Calculated properties

- rhombohedral Be4BC2 (R-3m): r2SCAN shear modulus 166 GPa, E-modulus 394 GPa
- ZrSi2N4 (I-4): r2SCAN shear modulus 68 GPa, E-modulus 175 GPa
- monoclinic SrC2 (strontium carbide) (P2): PBEsol shear modulus 21 GPa, E-modulus 57 GPa
- orthorhombic SiO2 (Pnma): r2SCAN shear modulus 71 GPa, E-modulus 140 GPa [observed: SiO2 (amorphous, fused silica): Young's modulus = 72 GPa (fibre); SiO2 (amorphous, silica glass): shear modulus = 31.2 GPa]
- Zr8TaN9 (I4/mmm): r2SCAN shear modulus 156 GPa, E-modulus 392 GPa
- monoclinic TaMnLaCaO6 (P2_1): r2SCAN+U shear modulus 66 GPa, E-modulus 172 GPa
- monoclinic CaMn2Fe14O24 (calcium manganese iron oxide) (Cm): r2SCAN+U shear modulus 69 GPa, E-modulus 180 GPa
- monoclinic Ca2La7Ni3N9 (calcium lanthanum nickel nitride) (C2/m): r2SCAN shear modulus 54 GPa, E-modulus 140 GPa
- monoclinic CuO (copper oxide) (C2/c): r2SCAN+U shear modulus 47 GPa, E-modulus 127 GPa
- orthorhombic FePt intermetallic (Imma): r2SCAN shear modulus 79 GPa, E-modulus 212 GPa [observed: FePt (P4/mmm): shear modulus = 90.5 GPa (293 K, electromagnetic acoustic resonance), Young's modulus = 237.2 GPa (293 K, electromagnetic acoustic resonance)]
- orthorhombic HfFe2Si2 (hafnium iron silicide) (Pbcm): r2SCAN shear modulus 104 GPa, E-modulus 260 GPa
- ZnPtS2 (P42/mmc): r2SCAN shear modulus 27 GPa, E-modulus 76 GPa
- orthorhombic RuB2: r2SCAN shear modulus 181 GPa, E-modulus 451 GPa [observed: Young's modulus = 366 GPa (polycrystal, nanoindentation)]
- orthorhombic Mn2Li2GeO5 (Imm2): r2SCAN shear modulus 35 GPa, E-modulus 91 GPa
- orthorhombic Fe3AlO6 (iron aluminum oxide) (Pna2_1): r2SCAN+U shear modulus 72 GPa, E-modulus 193 GPa
- orthorhombic BeCN2 (Pna2_1): r2SCAN shear modulus 309 GPa, E-modulus 705 GPa
- monoclinic Fe3AlF12 (iron aluminum fluoride) (C2): r2SCAN+U shear modulus 43 GPa, E-modulus 104 GPa
- hexagonal MnB3 (manganese boride) (P-6m2): r2SCAN shear modulus 232 GPa, E-modulus 526 GPa
- tetragonal BaBe2P2 (barium beryllium phosphide) (I4/mmm): r2SCAN shear modulus 50 GPa, E-modulus 122 GPa
- tetragonal Cr3SnN (chromium tin nitride) (P-4m2): r2SCAN shear modulus 45 GPa, E-modulus 119 GPa
- CuFeSe2 (I-42d): r2SCAN shear modulus 21 GPa, E-modulus 58 GPa
- AgSbS2 (P4122): PBEsol shear modulus 15 GPa, E-modulus 40 GPa
- trigonal Sr2MgHgSn2 intermetallic (P3m1): r2SCAN+rVV10 shear modulus 29 GPa, E-modulus 70 GPa
- orthorhombic Nb5VS8 (niobium vanadium sulfide) (Pmna): r2SCAN shear modulus 76 GPa, E-modulus 185 GPa